Calculations on YScAu2Ge2 (P3m1, trigonal) (+1.6% (0001) biaxial strain) with rSCAN yield a calculated energy band gap of 0.00 eV.

With HSE06, we obtain for Ti7MnGe4 (C2/m, monoclinic) (biaxially strained by +1.6% in the (001) plane, cell otherwise fixed) a calculated energy band gap of 0.00 eV.

Calculations on ordered Ba0.75Ca0.25Te (Cmmm, orthorhombic) (-2% (001) biaxial strain) with GGA-PBEsol (remark: doubtful) yield a static dielectric constant of 13.6.

With r²SCAN, we obtain for PdCd (Pm-3m, cubic) (remark: without LO-TO splitting) a maximum zone-center phonon frequency (no LO-TO splitting) of 162 cm⁻¹.

Calculations on CaAuSi (P4/nmm, tetragonal) (at the lattice parameters of CaRhSi) with r²SCAN yield a D(E) averaged from about 0.2 eV below to about 0.2 eV above E_F of 0.477 states/eV per atom, an orientationally averaged unscreened plasma frequency of 3.488 eV, an ab-plane unscreened plasma frequency of 3.942 eV, a Drude plasma frequency for light polarized along c of 2.327 eV, a ⟨ρλ⟩ (orientational average) of 17.98 10⁻¹⁶ Ω m² and a basal-plane ρλ of 14.30 10⁻¹⁶ Ω m².

With r²SCAN, we obtain for pyrochlore Lu2Ti2O7 (remark: without LO-TO splitting) a maximum zone-center phonon frequency (no LO-TO splitting) of 802 cm⁻¹.

With optPBE-vdW, we obtain for Ca2MgNBi (P4/mmm) a c44 of 60.50 GPa, a ν_VRH of 0.184, a v_L (polycrystal) of 4.966 km/s, a speed of sound (shear waves, polycrystal) of 3.090 km/s and a θ_D from elastic constants of 364.0 K.

Calculations on Ti4ZnInN2 (P-6m2) (-2% uniaxial strain along [1-100]) with LAK yield a D(E) averaged from about 0.2 eV below to about 0.2 eV above E_F of 0.449 states/eV per atom.

With PET-OMat-S (machine-learned potential), we obtain for Pd5Cd (P4/mmm) a compression modulus of 142 GPa.

Calculations on Nb2Pt3 (I4/mmm, tetragonal) with r²SCAN yield an average volume per atom of 16.0 Å^3/atom.

Calculations on MgHfN2 (I-42d, tetragonal) with MACE-MPA-0+D3(BJ) (machine-learned potential) yield a ΔE_f of -1.43 eV per atom.

Calculations on ordered AlP0.5As0.5 (P-4m2, tetragonal) (-2% (110) biaxial strain) with PBEsol on HSE06 bands with spin–orbit coupling yield a direction-averaged hole drift mobility at 300 K of 231.7 cm² V⁻¹ s⁻¹, a μ_h (strain-plane average, 300 K) of 246.4 cm² V⁻¹ s⁻¹ and a hole mobility perpendicular to the strained plane at 300 K of 202.1 cm² V⁻¹ s⁻¹.

With LAK, we obtain for CuAl2PS2 (I-4m2, tetragonal) an effective mass of electrons of 0.44 m₀.

With r2SCAN+D4, we obtain for ordered Ba0.2Ca0.8O (C2/m, monoclinic) a calculated energy band gap of 3.61 eV.

With GGA-PBEsol, we obtain for ZrPdAg2 (I4/mmm, tetragonal) an average volume per atom of 17.0 Å^3/atom.

Calculations on Mg6SO3Se2 (P1, triclinic) (biaxially strained by +3% in the (100) plane, cell otherwise fixed) with r²SCAN yield an average nearest-neighbor distance ⟨d_NN⟩ of 2.144 Å, a d_min(Mg–first shell) of 1.989 Å and a longest center-to-vertex distance in the Mg coordination polyhedron of 2.327 Å.

Calculations on MgHfGeO5 (Cmc21, orthorhombic) with r²SCAN yield a density ρ of 6.177 g/cm3, an average nearest-neighbor distance ⟨d_NN⟩ of 1.914 Å, a lattice constant a of 3.817 Å, a lattice constant b of 10.00 Å, a c of 10.01 Å and a mean separation ⟨d⟩ between germanium and its 6 closest neighbors of 1.933 Å.

With rev-vdW-DF2, we obtain for LaNiCuGa (R3m, rhombohedral) (remark: doubtful: it includes the strain energy of another functional's geometry) a ΔE_f of -0.43 eV per atom.

Calculations on chalcopyrite ZnSnP2 (I-42d, tetragonal) (uniaxially strained by +3% along [110], zero transverse strain) with HSE06 yield a calculated energy band gap of 1.45 eV. In the lab, ZnSnP2 (chalcopyrite, I-42d) shows a band gap of 1.45 eV (300 K, direct, undoped).

Calculations on ordered Cd0.5Hg0.5O (P63/mmc, hexagonal) with SCAN+rVV10 yield an average volume per atom of 16.3 Å^3/atom. When Cd0.5Hg0.5O (C2/m) is measured, the volume is 15.04 Å³/atom (diffraction).

Calculations on Li2Ga2Se3Te (C2, monoclinic) (+2% (010) biaxial strain) with PET-OMat-S (machine-learned potential) yield an average volume per atom of 26.1 Å^3/atom.

Calculations on LiZnSBr (P3m1) with GGA-PBEsol yield an average volume per atom of 21.4 Å^3/atom.

Calculations on LaYGa2Ge2 (P-3m1, trigonal) with PET-OMat-S (machine-learned potential) (remark: doubtful: this method may have relaxed the cell to another structure than the given one) yield a G_VRH of 40.88 GPa, a polycrystalline Young's modulus (Hill) of 100.2 GPa, a c11 of 125.3 GPa, a c12 of 36.60 GPa, a c13 of 39.23 GPa and a c33 of 79.09 GPa.

With rVV10, we obtain for orthorhombic GeS (Pnma, orthorhombic) (+1.6% uniaxial strain parallel to [001]) a min. optical phonon freq. at Γ (imag. as negative) of 42.43 cm⁻¹.

Calculations on HfZrPtSe6 (P3m1, trigonal) (-1% (0001) biaxial strain) with LDA yield an average volume per atom of 21.9 Å^3/atom.

With MGGAC, we obtain for 2H-SnS2 (P-3m1) (+1.6% uniaxial strain along [11-20], other dimensions held) a calculated energy band gap of 2.13 eV. In the lab, SnS2 (P-3m1) shows a band gap of 2.1 eV (n-type).

Calculations on CaMgAg (I4mm) with SCAN (remark: doubtful) yield a D(E) averaged from about 0.2 eV below to about 0.2 eV above E_F of 0.470 states/eV per atom.

Calculations on ZrPbO4 (I-4m2, tetragonal) with GGA-PBEsol yield a calculated smallest valence-to-conduction band gap at the same k-point of 1.938 eV.

With GGA-PBEsol, we obtain for WN2 (P-6m2, hexagonal) (biaxially strained by +2.4% in the (10-10) plane, cell otherwise fixed) (remark: doubtful) an average high-frequency dielectric constant of 14.50 and a long-wavelength refractive index n_∞ averaged over polarisation directions of 3.808.

With GGA-PBEsol, we obtain for BaSe2Te (Cc, monoclinic) a compression modulus of 18 GPa.

With N12, we obtain for RbIBr (C2/m, monoclinic) a calculated energy band gap of 1.93 eV.

With PET-OMAD-S (machine-learned potential), we obtain for HfO2 (P42/nmc, tetragonal) (P = 7.5 GPa) a compression modulus of 239 GPa. Experiment gives HfO2 (PbCl2 type, Pnma) at ambient pressure a bulk modulus of 340 GPa.